{"formula": "double perovskite InNaRb₂F₆", "xc": "hybrid DFT (HSE06)", "ΔHf [eV/atom]": -2.9}
{"formula": "Hg₂Ge₂N₃As", "sg": "C2, No. 5", "xc": "DFT (r2SCAN)", "ΔHf [eV/atom]": 0.3}
{"formula": "NiCu3", "sg": "Pmmm", "xc": "DFT (r2SCAN)", "ΔHf [eV/atom]": 0.0}
{"formula": "MoRuNb₂", "sg": "C2/m, No. 12", "xc": "PET-MAD-S 1.6 (machine-learned potential)", "ΔHf [eV/atom]": -0.1}
{"formula": "HfSc₄Mg₃", "sg": "P4/mmm, No. 123", "xc": "DFT (PBEsol)", "ΔHf [eV/atom]": 0.0}
{"formula": "SrPbHf2O6", "sg": "Imm2", "xc": "DFT (r2SCAN)", "ΔHf [eV/atom]": -3.2}
{"formula": "ZrNbNiSi3", "sg": "Amm2", "xc": "PET-OMat-S (machine-learned potential)", "ΔHf [eV/atom]": -0.5}
{"formula": "AlZn₂AgSr", "sg": "Imm2, No. 44", "xc": "vdW-DF3-opt2", "remark": "doubtful: it includes the strain energy of another functional's geometry", "ΔHf [eV/atom]": -0.3}
{"formula": "HfLi₂Sr₂Se₅", "sg": "C2/m, No. 12", "xc": "WC", "remark": "doubtful: it includes the strain energy of another functional's geometry", "ΔHf [eV/atom]": -1.6}
{"formula": "NiRh₂Sb", "sg": "I4/mmm, No. 139", "xc": "SevenNet-l3i5 (machine-learned potential)", "ΔHf [eV/atom]": -0.3}
{"formula": "NaGaPbO4", "sg": "I-4", "xc": "hybrid DFT (HSE06)", "ΔHf [eV/atom]": -1.4}
{"formula": "W₆MoTa", "sg": "P4/mmm, No. 123", "xc": "MACE-MPA-0 (machine-learned potential)", "ΔHf [eV/atom]": -0.1}
{"formula": "Al₄GaAs₅", "sg": "I4̄m2, No. 119", "xc": "DFT (LDA)", "ΔHf [eV/atom]": -0.4}
{"formula": "BaLa2Hg3", "sg": "P4/mmm", "xc": "hybrid DFT (HSE06)", "ΔHf [eV/atom]": -0.6}
{"formula": "CuLiLa₂Si₂", "sg": "P6̄m2, No. 187", "xc": "DFT (LDA)", "ΔHf [eV/atom]": -0.5}
{"formula": "SnIrTa", "sg": "F4̄3m, No. 216", "xc": "rev-vdW-DF2", "ΔHf [eV/atom]": -0.4}
{"formula": "caesium ozonide (CsO₃)", "sg": "P2₁, No. 4", "xc": "MS1", "remark": "doubtful: it includes the strain energy of another functional's geometry", "ΔHf [eV/atom]": -0.6}
{"formula": "Sc3MoSn2N2", "sg": "P3m1", "xc": "WC", "remark": "doubtful: it includes the strain energy of another functional's geometry", "ΔHf [eV/atom]": -1.1}
{"formula": "PbIn₂HgBr₄", "sg": "C2/m, No. 12", "xc": "hybrid DFT (HSE06)", "ΔHf [eV/atom]": -0.8}
{"formula": "GaCo₂Ru", "sg": "Fm3̄m, No. 225", "xc": "SOGGA", "ΔHf [eV/atom]": 0.0}
{"formula": "YPd3P", "sg": "I4mm", "xc": "DFT (r2SCAN)", "ΔHf [eV/atom]": -0.9}
{"formula": "Ru2CuAl", "sg": "Fm-3m", "xc": "r2SCAN+rVV10", "ΔHf [eV/atom]": -0.1}
{"formula": "RuAl", "sg": "P4/mmm", "xc": "DFT (LDA)", "ΔHf [eV/atom]": -0.7, "experimental value": "RuAl (Pm-3m): formation enthalpy = -124.1 kJ/mol, or -0.6431 eV/atom (powder, direct synthesis calorimetry)"}
{"formula": "SnZnCuRu", "sg": "F4̄3m, No. 216", "xc": "r2SCAN+SOC", "ΔHf [eV/atom]": 0.1}